Formula & Space group & System & expt. & Theory & Result \\
\hline
FePd3 & P4/mmm & - & FePd3 (Cu3Au type, Pm-3m): ordered moment 2.7 μB (for Fe) & LDA & density of states N(E) averaged over approximately E_F ± 0.4 eV 1.021 states/eV per atom; maximum local spin moment 3.247 μB \\
MgZn4Se3Te2 & R3m & biaxially strained by +2% in the (0001) plane & - & r2SCAN & frequency of the lowest Γ-point optical mode (negative values denote imaginary frequencies) 29.61 cm^-1 \\
TaP & I41md & biaxially strained by -1.6% in the (001) plane & unstrained TaP (I41md): band gap 0 eV (metallic, no gap) & HSE06 & calculated bandgap 0.0 eV \\
Sn2PbSi5 & P-42m & lattice parameters set to Sn2GeSi5 values & - & HISS & calculated direct band gap 0.706 eV \\